When Ge3Ti2Zr3 (space group P63/mcm, #193) is calculated with r²SCAN, the magnetic moment is 0.0 μB per atom.
We ran r2SCAN+U+rVV10 on CuN2O6 (space group Fdd2, #43) and found that its volume is 14 Å³/atom. When CuN2O6 (Pmn21) is measured, the volume is 12.92 Å³/atom (diffraction).
When the (10-11) face of Ca3CrN3 (space group P63/m, #176) (no spin) is calculated with r²SCAN, the work function is 2.8 eV.
When GeScSe3 (space group R-3, #148) is calculated with r2SCAN+rVV10, the volume is 25 Å³/atom.